Calculated properties

Nb<sub>2</sub>W<sub>3</sub> (I4/mmm, No. 139), neutral antisite W on the Nb sublattice (W<sub>Nb</sub>), 25-atom cell, W-rich / DFT-PBEsol / E<sub>f</sub> -0.18 eV
Hf3Si3N8 (Imm2) / DFT (LDA) / computed VBM–CBM gap 1.49 eV
InNiSbZn (11-20) surface (P3m1, No. 156), 8.5 Å film / DFT (LDA) / computed VBM–CBM gap 0.00 eV
Al3Co (Pm-3m) / DFT (LDA) / theoretical density 4.469 g/cm3 / average nearest-neighbor distance 2.639 Å / unit cell dimension a 3.732 Å / mean bond length at the Al site for 12-fold coordination 2.639 Å / mean bond length at the Co site for 12-fold coordination 2.639 Å
C<sub>5</sub>Hf<sub>3</sub>N<sub>3</sub>Nb<sub>5</sub> (Amm2, No. 38) / PET-MAD-S 1.6 (machine-learned potential) / VRH shear modulus G 149.6 GPa / Young's modulus (Voigt–Reuss–Hill average) 376.4 GPa / highest Γ-point phonon frequency of the simulation cell 647.7 cm^-1 / polycrystalline Poisson's ratio ν (Hill average) 0.258 / longitudinal sound speed in the polycrystalline material 6.791 km/s / polycrystalline transverse sound velocity 3.879 km/s
S<sub>2</sub>ScTl (11-20) surface (P6<sub>3</sub>/mmc, No. 194), 7.5 Å film / DFT-r2SCAN / computed VBM–CBM gap 2.09 eV; vs observed: bulk S2ScTl (P63/mmc): band gap = 1.51 eV (optical)
O<sub>2</sub>Zr (100) surface (Pca2<sub>1</sub>, No. 29), 10.5 Å film / DFT-PBE (remark: doubtful: the cells may differ in a second way, such as a distortion that only some of them made, so their differences needn't come from the stated change) / EA 3.70 eV; vs observed: O2Zr (phase not stated): electron affinity = 2.5 eV
AsLi<sub>3</sub> (110) surface (Fm-3m, No. 225), 19.5 Å film / HSE03 / computed direct band gap 1.639 eV